{"formula": "Ti3Co3GeSi2", "sg": "P-62m", "case": "at 3 GPa", "xc": "SevenNet-l3i5 (machine-learned potential)", "average volume per atom [A^3/atom]": 12.9}
{"formula": "Y2SbBi", "sg": "R-3m, No. 166", "xc": "DFT-PBEsol", "N(E) within ~0.2 eV of EF [states/eV per atom]": 0.160, "average band velocity magnitude at EF [10⁵ m/s]": 7.340}
{"formula": "gallium nitride (GaN)", "case": "ultrathin sheet", "xc": "DFT-PBE", "ionisation energy [eV]": 5.30}
{"formula": "TiSi2C3", "sg": "P3m1, No. 156", "xc": "DFT-HSE06", "calculated Eg^dir [eV]": 1.930}
{"formula": "chromium cobalt silicide CrCo4Si2", "sg": "Pnma, No. 62", "xc": "DFT-PBE", "formation enthalpy [eV/atom]": -0.32}
{"formula": "MgCd3Se4", "sg": "Amm2", "case": "+3% uniaxial strain along [100]", "xc": "revPBE", "me* [m0]": 0.10}
{"formula": "zinc-blende beryllium selenide", "case": "+2% uniaxial deformation along [110], cell otherwise fixed", "xc": "DFT-PBEsol", "remark": "without LO-TO splitting", "top zone-centre optical mode [1/cm]": 502, "expt.": "BeSe (F-43m): highest zone-centre phonon 501 cm⁻¹ (film, Raman scattering)"}
{"formula": "cesium auride (CsAu)", "sg": "Pm-3m, No. 221", "case": "ε_[111] = -0.75%, uniaxial", "xc": "DFT-HSE06", "calculated Eg [eV]": 0.92, "expt.": "unstrained CsAu (Pm-3m): optical gap 2.5 eV (strong excitonic absorption threshold, weaker absorption at lower energies, optical absorption)"}
{"formula": "barium titanium zirconium oxide Ba2TiZrO6", "sg": "P4/mmm, No. 123", "case": "external pressure of 3 GPa", "xc": "DFT-PBEsol", "average volume per atom [A^3/atom]": 13.4}
{"formula": "Ni2Ag3 intermetallic", "sg": "P-3m1, No. 164", "xc": "PET-OMat-S (machine-learned potential)", "average volume per atom [A^3/atom]": 16.4}
{"formula": "NaIF2", "sg": "R-3m, No. 166", "xc": "PBE+D3(BJ)", "remark": "doubtful", "hole conductivity effective mass (directional harmonic mean) [m0]": 2.993}
{"formula": "IrAl3 intermetallic", "sg": "R-3m, No. 166", "xc": "DFT-PBEsol", "average volume per atom [A^3/atom]": 15.1}